* phenakite (beryllium silicate): r2SCAN+rVV10 volume 8.8 Å³ per atom [observed: volume 8.85 Å³/atom (diffraction)]
* scheelite-type barium tungstate (space group I41/a, tetragonal): PBE+U bulk modulus 55 GPa [observed: bulk modulus 52 GPa (scheelite, 300 K, powder x-ray diffraction under pressure)]